Computed values

[RPBE] Ca2Ni5Zn5 in P-3m1: volume = 15.7 Å³/atom
[MACE-MPA-0 (machine-learned potential)] trigonal CoNiAl in #156: volume = 11.9 Å³/atom
[DFT (LDA)] Suzuki-type Na₆MnCl₈: volume = 21.6 Å³/atom [observed: volume = 23.59 Å³/atom (diffraction)]
[PET-MAD-S 1.6+D3(BJ) (machine-learned potential)] trigonal ordered Ga₀.₅Al₀.₅Te in #156: volume = 30.6 Å³/atom